{"compound": "vacancy-ordered double perovskite rubidium hexachlorostannate", "experiment": "optical gap 4.42 eV (powder, diffuse reflectance)", "method": "HSE06@PBE", "calculated band gap E_g [eV]": 3.87}
{"compound": "AsCuN2", "space_group": "#5", "method": "WC", "remark": "doubtful: it includes the strain energy of another functional's geometry", "heat of formation [eV atom⁻¹]": 0.44}